DFT results

Compound & Theory & Volume [Å^3/atom] & experiment \\
\hline
wurtzite aluminum nitride & GGA-PBEsol & 10.5 & volume = 10.43 Å³/atom (diffraction) \\